Compound; Space group; Case; Theory; Remark; Result; expt.
TiPtSi; F-43m; -1.6% biaxial strain in the (001) plane; GW (G₀W₀@PBEsol); -; calculated smallest direct gap 2.274 eV; -
cubic perovskite calcium manganite; -; -; DFT (LDA); not the ground state; formation energy -2.58 eV/atom; CaMnO3 (Pnma): formation enthalpy = -1238 kJ/mol (powder)
barium ditelluride; I4/mcm, #140; (001) in-plane biaxial strain of -1%; DFT-PBE; -; volume 39.4 Å³/atom; -
SrAl2TiO6; P4/mmm, #123; -; DFT-PBEsol; -; hole mass (harmonic mean over directions) 0.621 m_e; -
Sb2STe2; -; free-standing 2D crystal; DFT-PBE; -; hole mass (harmonic mean over directions) 1.232 m_e; -
Ga4PAs3; Amm2, #38; -; PET-OMat-S (machine-learned potential); without LO-TO splitting; highest zone-center phonon 324 cm-1; -
NbMo3N4; P-6m2, #187; -; DFT-r2SCAN; -; "lattice constant a 2.875 Å; lattice constant c 11.43 Å; density 8.861 g/cm³; mean distance to the nearest neighbour 2.172 Å; shortest distance from N to its first shell of neighbours 2.140 Å; longest distance from N to its first shell of neighbours 2.238 Å"; -
Fe3Co2; Fmmm, #69; (100) in-plane biaxial strain of +1%; DFT-PBEsol; -; magnetic moment 2.13 μB/atom; -